Formula; Space group; Case; Theory; Remark; Result; measured
Ir3Co; P-6m2; -; DFT (PBEsol); -; "DOS within ~0.2 eV of EF 1.089 states/eV per atom; mean Fermi velocity ⟨vF⟩ 4.148 10⁵ m/s; degree of spin polarisation around EF 6.65 %; maximum local spin moment 1.681 μ_B"; -
Cu3InO6; C2/m; Ni substituting for Cu (4-fold site), 1 in 9; DFT (PBEsol); -; "DOS within ~0.4 eV of EF 0.622 states/eV per atom; degree of spin polarisation around EF 0.87 %; cell spin magnetic moment 2.775 μ_B; maximum local spin moment 0.251 μ_B"; -
Ba2Bi2Zn; Cmc2_1, #36; -; DFT (PBEsol); -; ΔHf -0.7 eV/atom; -
AlLa2Pd3Si4; P-4m2, #115; neutral silicon vacancy (site 1 of 3), calculated in a cell of 40 atoms; r2SCAN-L; -; DOS within ~0.4 eV of EF 0.381 states/eV per atom; -
AlHf2Pt2Sb; I-42d, #122; -; hybrid DFT (HSE06); doubtful: it includes the strain energy of another functional's geometry; ΔHf -1.2 eV/atom; -
C3CrTaZr; Imm2, #44; (010) face, 6.7 Å thick film; DFT (r2SCAN); -; "DOS within ~0.2 eV of EF 0.307 states/eV per atom; degree of spin polarisation around EF 35.71 %; maximum local spin moment 2.376 μ_B"; -
L12 NbRu3; Pm-3m; Ge substituting for Nb, 12.5% Ge; DFT (r2SCAN); -; DOS within ~0.4 eV of EF 1.050 states/eV per atom; -
OSiTi3; Cmcm, #63; (110) face, 11.9 Å thick film; hybrid DFT (HSE06); -; calculated E_gap 0.0 eV; -
B2CV6; R-3, #148; -; PET-MAD-S 1.6 (machine-learned potential); -; volume per atom 11 Å³/atom; -
LaLu3N6Y2; C2/m, #12; -; DFT (r2SCAN); -; bulk elastic modulus 167 GPa; -
Au2CsP; Cmcm, #63; (110) face, 8.7 Å thick film; GAM; -; ionisation energy 3.4 eV; -
C15 Co2Ti; -; yttrium-on-titanium substitution, 1 out of 8; DFT (PBEsol); -; ΔE_sub 0.8 eV; -
O9Te4; R-3, #148; magnesium-on-tellurium substitution (6-fold site), 1 out of 8; r2SCAN+rVV10; -; ΔE_sub 2.6 eV; -
HNSr2; R-3m, #166; neutral strontium vacancy, 28-atom simulation cell, with respect to the elemental phases; DFT (r2SCAN); -; formation energy E_f 4.1 eV; -
At3KRb2; P-3m1, #164; (11-20) face, 7.8 Å thick film; DFT (PBEsol); -; ionisation energy 4.9 eV; -
LaTi3O7; P21/m; N substituting for O (site 5 of 7), 1 in 28; hybrid DFT (HSE06); doubtful: the cell isn't fully relaxed; DOS within ~0.4 eV of EF 0.069 states/eV per atom; -
MnNi5Zn6; Immm, #71; -; DFT (r2SCAN); without LO-TO splitting; highest optical phonon frequency at Γ 265 1/cm; -
TiPd2; I4/mmm; Au substituting for Ti, 20% Au; hybrid DFT (HSE06); -; DOS within ~0.4 eV of EF 0.477 states/eV per atom; -
ordered W0.2Mo0.8Ge2; Fmmm, #69; -; DFT (r2SCAN); -; volume per atom 15 Å³/atom; -
CrIn2Se4; Imma, #74; -; DFT (PBEsol); -; net magnetization 0.5 μ_B/atom; -
Co2Ni7; P-31m; (11-20) surface, 8.5 Å film; DFT (LDA); -; vacuum work function 4.9 eV; -
NiV; P4/nmm, #129; -; DFT (r2SCAN); -; DOS within ~0.4 eV of EF 0.864 states/eV per atom; -
Hf2In3Zr; Cmmm, #65; (010) face, 6.6 Å thick film; DFT (PBEsol); -; vacuum work function 4.0 eV; -
tetragonal O3SrTi; I4/mcm, #140; carbon-on-oxygen substitution (4-fold site), 1 out of 24; hybrid DFT (HSE06); -; "calculated maximum gap around the Fermi energy 2.288 eV; calculated E_gap (HOMO-LUMO) 2.288 eV; cell spin magnetic moment 2 μ_B; maximum local spin moment 1.082 μ_B"; undoped O3SrTi (perovskite, I4/mcm): band gap = 3.22 eV (single crystal, 8 K, photoluminescence)